DFT results

formula, space group, system, experimental value, functional, remark, result
CsMgSbCl₆, P312, -, -, DD-RSH-CAM, -, calculated minimum direct band gap 5.989 eV
orthorhombic Ti₃Sn, -, -, -, HISS, -, density of states within about 0.4 eV of the Fermi energy 0.619 states/eV per atom
Rb₂Na₄Ag₂SO₃, Pm, -, -, DFT-PBEsol, -, calculated bandgap energy 1.66 eV
TeAsBr, P63mc, -, -, DFT (LDA), doubtful, "orientationally averaged electronic relative permittivity ε_r,∞ 15.14; direction-averaged n(0) 3.891"
K₂ZnSe₂, Ibam, -, -, DFT-HSE06, -, atomic volume 29.9 Å3/atom
Ti5Ag, Cmmm, -, -, DFT-r2SCAN, -, atomic volume 17.2 Å3/atom
K₂CdSiTe₄, I4̄2m, -, -, DD-r2SCANH, -, calculated bandgap energy 2.28 eV
Rb4SSe, P4/mmm, -0.5% biaxial strain in the (001) plane, -, WC, -, calculated minimum direct band gap 1.964 eV
SC16 GaAs, Pa-3, -, GaAs (F-43m): volume 22.59 Å³/atom (diffraction), WC, -, atomic volume 21.4 Å3/atom
MnO, Cmc2₁, "biaxial ε_∥ = -1%, (001) plane", -, DFT-r2SCAN, -, net magnetic moment μ 0.00 Bohr magnetons per atom
CuF₃, R3̄c, "biaxial ε_∥ = +2.4%, (101̄0) plane", -, WC, -, calculated bandgap energy 0.00 eV
AgCuTlInSe₄, I4̄, -, -, SCAN, doubtful: it includes the strain energy of another functional's geometry, E_f -0.35 eV atom⁻¹